DFT results

When TiNb3B4 (space group Cm) is calculated with r2SCAN (remark: without LO-TO splitting), the top optical phonon is 658 cm-1. When Ca₂NiRhZn (space group Imm2) (under an applied pressure of 6 GPa) is calculated with HSE06 (remark: without LO-TO splitting), the top optical phonon is 241 cm-1. We ran r2SCAN on monoclinic tungsten trioxide (space group P2₁/c) (-1% [100] uniaxial strain) (remark: doubtful: the cell's symmetry or starting geometry may have kept it from a lower structure; without LO-TO splitting) and found that its top optical phonon is 1078 cm-1. When AgAuIn₂Se₄ (space group I4̄) is calculated with PBEsol (remark: without LO-TO splitting), the top optical phonon is 202 cm-1. When A15 Cr₃Pt (under an applied pressure of 3 GPa) is calculated with PET-MAD-S 1.6 (machine-learned potential) (remark: without LO-TO splitting), the top optical phonon is 239 cm-1. We ran CHGNet 0.3.0 (machine-learned potential) on famatinite As₄Ga₃In (under an applied pressure of 1.5 GPa) (remark: without LO-TO splitting) and found that its top optical phonon is 163 cm-1. In the lab, unstrained V2O5 (Pmmn) shows a highest zone-centre phonon of 992 cm⁻¹ (Raman spectroscopy). We ran PBEsol on α-V2O5 (space group Pmmn) (+3% biaxial strain in the (100) plane, other dimensions held) (remark: without LO-TO splitting) and found that its top optical phonon is 1036 cm-1. When Cs₂H₆Sn (space group Fm3̄m) is calculated with PBEsol (remark: without LO-TO splitting), the top optical phonon is 1520 cm-1. We ran SevenNet-l3i5 (machine-learned potential) on Co2Ga3 (space group P-3m1) (remark: without LO-TO splitting) and found that its top optical phonon is 270 cm-1. We ran SevenNet-l3i5 (machine-learned potential) on AlGeRu₄Zn₂ (space group P4/mmm) (remark: without LO-TO splitting) and found that its top optical phonon is 264 cm-1. When S₅SeSn₂Ti (space group P3m1) is calculated with MACE-MPA-0+D3(BJ) (machine-learned potential) (remark: without LO-TO splitting), the top optical phonon is 359 cm-1. We ran r2SCAN on LuO₈ScV₂ (space group I4̄m2) (remark: without LO-TO splitting) and found that its top optical phonon is 940 cm-1.